{"compound": "Sn2P2Se6", "space_group": "P21/c", "method": "r2SCAN", "remark": "it relaxed far from the starting structure", "mean atomic volume [Å3/atom]": 27, "experiment": "volume = 25.25 Å³/atom (diffraction)"}
{"compound": "D03 Fe3Ga", "method": "r2SCAN", "mean atomic volume [Å3/atom]": 12, "experiment": "Fe3Ga (Pm-3m): volume = 12.45 Å³/atom (diffraction)"}
{"compound": "Os", "space_group": "P6_3/mmc, #194", "method": "PBE0", "lattice parameter along the a axis [angstrom]": 2.727, "lattice parameter c [angstrom]": 4.289, "experiment": "a = 2.74 Å (hexagonal)"}
{"compound": "211 MAX phase Ti2AlC", "method": "r2SCANh", "mean atomic volume [Å3/atom]": 14}
{"compound": "BaZnF4", "space_group": "Cmc2_1, #36", "method": "LDA", "remark": "of the electrons alone, at long wavelengths", "refraction index": 1.62, "birefringence magnitude": 0.0355, "experiment": "refractive index = 1.5155 (single crystal, middle principal value, along polar a axis (A21am setting))"}
{"compound": "KSb5S8", "space_group": "Pc", "method": "r2SCAN+D4", "lattice parameter along the a axis [angstrom]": 8.228, "cell length b [angstrom]": 19.483, "lattice parameter c [angstrom]": 12.138, "lattice angle β [deg]": 131.32}
{"compound": "B2 ZrRu", "method": "r2SCAN", "mean atomic volume [Å3/atom]": 17, "experiment": "volume = 17.16 Å³/atom (diffraction)"}
{"compound": "hcp Hf", "method": "LDA", "shear modulus of a randomly oriented polycrystal [GPa]": 53.5, "effective isotropic Young modulus Y [GPa]": 140, "ν (polycrystalline)": 0.307, "single-crystal elastic constant C11 [GPa]": 193, "single-crystal elastic constant C12 [GPa]": 78.8, "single-crystal elastic constant C13 [GPa]": 81.7, "experiment": "shear modulus = 56 GPa (hcp, polycrystal, 298 K), Young's modulus = 138 GPa (hcp), Poisson's ratio = 0.26 (hcp, 298 K), C11 = 181.1 GPa (single crystal, 300 K), C12 = 74.5 GPa (single crystal), C13 = 66.1 GPa (α, hcp, single crystal, 298 K, adiabatic)"}